Compound; Symmetry; Functional; Enthalpy of formation [eV/atom]; observed
InYBa2Te5; No. 36; HSE06, corrected for spin-orbit coupling; -1.5; -
rubidium cobalt fluoride; No. 221; RPBE; -2.1; -
PdAg2O2; No. 71; optB86b-vdW; -0.3; -
A15 GaCr3; No. 223; vdW-DF3-opt2; 0.0; formation enthalpy = -47.2 kJ/mol (powder, 298 K, direct synthesis calorimetry)
MnSn2; I4/mcm; vdW-DF-cx; 0.0; formation enthalpy = -27.4 kJ/mol (tetragonal, 298 K)
cadmium stannate; No. 55; rev-vdW-DF2; -1.5; -
rock-salt ytterbium monoselenide; No. 225; GGA-PBEsol; -2.0; formation enthalpy = -443.9 kJ/mol, or -2.3 eV/atom (298 K, mean of second and third law, EuSe thermal functions used, Knudsen weight loss)
Au2Zr; No. 139; revPBE+D3; -0.6; -